crystal & space group & case & functional & calculated minimum vertical band gap [eV] & measured \\
\hline
In2SeS & P-3m1 & - & HSE06@PBE & 1.224 & - \\
InAl$_{2}$PAs$_{2}$ & Cm, no. 8 & - & GW (G0W0 from PBE) & 1.905 & - \\
ScIn$_{2}$GaO$_{6}$ & R3, no. 146 & - & r²SCAN & 3.225 & - \\
SrTiO$_{3}$ & R3m, no. 160 & with the lattice vectors of BaTiO$_{3}$ & HSE06 & 4.508 & unstrained SrTiO3 (perovskite, Pm-3m): smallest direct gap = 3.75 eV (ellipsometry) \\
GeSn$_{3}$S$_{4}$ & Cm, no. 8 & under 2 GPa pressure & GW (G0W0 from PBE) & 0.998 & Ge0.25Sn0.75S (Pnma): smallest direct gap = 1.31 eV (nanostructure, diffuse reflectance) \\
HfSnSeS$_{3}$ & - & two-dimensional crystal, in-plane uniaxial ε = +1.6%, ⊥ shortest lattice translation, other dimensions kept constant & revPBE & 0.325 & - \\
zinc-blende InP & - & - & GW (G0W0 from PBE) & 1.195 & band gap = 1.34 eV (zincblende, 300 K, direct) \\
hexagonal InGaO3 & P63/mmc & -4.5% biaxial strain in the (11-20) plane & HSE06@PBE & 3.920 & unstrained InGaO3 (β-Ga2O3 type, C2/m): band gap = 3.3 eV (approximate) \\